Computed values

[DFT (PBEsol)] half-Heusler NbCoSb, +1.6% isotropic strain within the (001) plane: lowest Γ-point phonon frequency excluding acoustic modes (imaginary reported as negative) = 180.9 cm^-1
[LDA (VWN)] Ge₂Ga₂Te₅ (P-3m1), pressurized to 3 GPa: Fermi-level density of states = 0.396 states/eV per atom
[MACE-MPA-0 (machine-learned potential)] Fe (Fm-3m): average volume per atom = 10.3 Å³/atom [experiment: Fe (Im-3m): volume = 11.64 Å³/atom (10 K, diffraction)]
[PBE+D3(BJ)] Hg2ZnTe3 (C2): average volume per atom = 28.8 Å³/atom
[DFT (PBE)] NbSe₂, sheet, lattice parameters set to NbS₂ values: work function Φ = 5.39 eV
[DFT (PBEsol)] Ta3VO10 (Pm) (remark: doubtful): average electron effective mass = 2.47 m0
[DFT-LDA] ordered MoS₀.₅Se₁.₅, sheet, biaxial strain ε∥ = +0.8%: harmonic mean of the directional hole effective masses = 0.662 m0, energy relative to the unstrained structure = 1.847 meV atom⁻¹, average in-plane stress (tensile positive) = 1.199 N/m
[PBE+U] Co2Mn3SbO8 (R-3m): maximum site-projected spin moment = 4.420 μB
[BLYP+U] MnBiS2Cl (C2/m), +2% biaxial strain in the (001) plane: harmonic mean of the directional hole effective masses = 0.698 m0, maximum site-projected spin moment = 4.597 μB
[DFT (PBEsol)] Sr2HfTiO6 (I4/m), +3.6% biaxial strain in the (001) plane: average electron effective mass = 0.72 m0
[r2SCAN meta-GGA] YIr₂ (Fd-3m), lattice parameters set to YAl₂ values: computed electronic band gap = 0.00 eV [experiment: unstrained YIr2 (Fd-3m): band gap = 0 eV (a metal, no gap)]
[PBE+U] TlMnO2F2 (C2/c): formation energy from the elements = -1.95 eV atom⁻¹
[r2SCAN meta-GGA] GaAl₂PAs₂ (P3m1), -1.5% uniaxial strain parallel to [0001]: computed minimum direct band gap = 1.883 eV
[DFT (PBE)] cubic SrRuO₃ (Pm-3m), pressurized to 6 GPa (remark: not the ground state): average volume per atom = 12.1 Å³/atom [experiment: SrRuO3 (Pnma) at ambient pressure: volume = 12.08 Å³/atom (diffraction)]
[GFN1-xTB (tight binding)] wurtzite InN (P63mc), +3% biaxial strain in the (0001) plane, other dimensions held: lowest Γ-point phonon frequency excluding acoustic modes (imaginary reported as negative) = 68.67 cm^-1
[DFT (PBE)] Mo₄FeSe₈ (F-43m): average volume per atom = 20.6 Å³/atom
[PET-OMAD-S+D3(BJ) (machine-learned potential)] Hf₃SSe₅ (P3m1), pressurized to 2 GPa (remark: without LO-TO splitting): top zone-centre optical mode = 318 cm^-1
[PW91] cubic perovskite SrFeO3 (Pm-3m), spins alternating (110) planes (remark: doubtful: it includes the strain energy of another functional's geometry): energy relative to the ferromagnetically initialized state = 156.5 meV per Fe atom
[DFT (PBEsol)] MgPtTiO4 (Imma), +1% uniaxial strain along [001]: longest Mg–X distance (X = first-shell neighbor) = 2.071 angstrom, average strain perpendicular to the loading direction = -0.330 %
[DFT (PBE)] CrN (P-6m2), +2.4% isotropic strain within the (11-20) plane: average volume per atom = 8.4 Å³/atom [experiment: unstrained CrN (Fm-3m): volume = 8.92 Å³/atom (diffraction)]
[PET-OMat-S (machine-learned potential)] ScTaFe3Pt3 (P-4m2), +1% biaxial strain in the (001) plane: energy relative to the unstrained structure = 1.870 meV atom⁻¹, avg. in-plane stress (+ = tension) = 1.922 GPa
[optB88-vdW] berlinite AlPO4 (P3121), +1.2% shear strain between [1-100] and [11-20] (remark: doubtful): harmonic mean of the directional hole effective masses = 3.878 m0
[DFT-LDA] VB (Fm-3m), -0.75% uniaxial strain along [110]: computed electronic band gap = 0.00 eV [experiment: unstrained VB (Cmcm): band gap = 0 eV (metallic, no gap)]
[r2SCAN meta-GGA] Mg2SnZnO4 (I4mm), at 6 GPa: average volume per atom = 11.0 Å³/atom
[DFT (PBEsol)] Pd₅Al₃ (Pbam), +3% isotropic strain within the (010) plane: a-axis length = 5.518 angstrom, unit-cell edge length b = 10.19 angstrom, c-axis lattice parameter = 4.136 angstrom, ρ_calc = 8.756 g/cm^3, mean NN distance = 2.531 angstrom, minimum first-shell coordination distance d_min of Pd = 2.457 angstrom [experiment: Pd5Al3 (Pbam): a = 5.35, b = 10.41, c = 4.03 Å (diffraction, on the paper's own axes); unstrained Pd5Al3 (Pbam): density = 9.073 g/cm³ (X-ray)]
[DFT (PBE)] VAlO₃ (R3c), spin polarization neglected: average DOS within approximately ±0.2 eV of the Fermi level = 0.987 states/eV per atom
[DFT (PBE)] gamma-CuBr (F-43m): average volume per atom = 23.5 Å³/atom [experiment: volume = 23.03 Å³/atom (diffraction)]
[DFT (PBEsol)] Hf3TiO8 (Immm), -3% uniaxial strain along [100]: longest Ti–X distance (X = first-shell neighbor) = 2.020 angstrom, average strain perpendicular to the loading direction = 0.975 %
[SevenNet-l3i5 (machine-learned potential)] orthorhombic BaTiO₃: average volume per atom = 13.6 Å³/atom [experiment: volume = 12.87 Å³/atom (diffraction)]
[optB86b-vdW] SbPbBiO₆ (P312): average electron effective mass = 0.43 m0
[DFT (PBE)] Li₂FeCoP₂ (P-4m2), +0.5% isotropic strain within the (001) plane: energy relative to the unstrained structure = 0.358 meV atom⁻¹, avg. in-plane stress (+ = tension) = 1.181 GPa
[DFT (PBEsol)] 4H-ZnS (remark: without LO-TO splitting): top zone-centre optical mode = 338 cm^-1 [experiment: ZnS (F-43m): highest zone-centre phonon = 277 cm⁻¹ (Raman scattering at room temperature)]